Simulation summary

When TiWO₄ in Pnc2 is calculated with GGA-PBEsol, the formation energy from the elements is -2.48 eV atom⁻¹.
We ran GFN1-xTB (tight binding) on zinc blende AlP in F4̄3m ((110)-plane biaxial strain: +2.4%) and found that its elastic strain energy is 10.32 meV/atom and its average in-plane normal stress (+ tensile, − compressive) is 3.147 GPa.
When Ca2ZnN2 in I4/mmm is calculated with PBEsol+D3(BJ), the bulk modulus K is 102 GPa.
When ZnMn₂S₃ in C2/m (C2/m-type ordering) is calculated with optB88-vdW (remark: not the ground state; doubtful: it includes the strain energy of another functional's geometry), the formation energy from the elements is -0.59 eV atom⁻¹.
We ran GGA-PBEsol on ZnCaCd₂Mg₂O₆ in Cm (remark: doubtful) and found that its reciprocal of the direction-averaged inverse hole effective mass is 2.457 m₀.
We ran GW (G0W0@PBE) on ZnCdSSe in Pmm2 (+3.6% strain applied along the [010] axis) and found that its calculated direct gap Eg,dir is 1.716 eV. Experimentally, Cd0.5Zn0.5S0.5Se0.5 (wurtzite, P63mc) has a band gap of 2.45 eV (film, 300 K, optical transmission).
When anatase-type ZrO₂ in I4₁/amd (+0.5% strain applied along the [001] axis) is calculated with GGA-PBEsol, the mean transverse strain ε_trans is -0.163 %.
We ran LDA on hexagonal GaInO₃ and found that its reciprocal of the direction-averaged inverse hole effective mass is 1.568 m₀.
We ran GFN1-xTB (tight binding) on SnSi₅C₆ in P3m1 ((101̄0)-plane biaxial strain: -1.5%) and found that its elastic strain energy is 7.275 meV/atom and its average in-plane normal stress (+ tensile, − compressive) is -6.830 GPa.
When Mn₄Er₇C₉ in C2/m is calculated with GGA-PBE, the V/N is 14.6 A^3/atom.
We ran GGA-PBE on Sc2AlN3 in I-4m2 and found that its V/N is 13.2 A^3/atom.
When MoWCr₂N₄ in P3m1 is calculated with GGA-PBEsol (remark: doubtful), the V/N is 9.0 A^3/atom.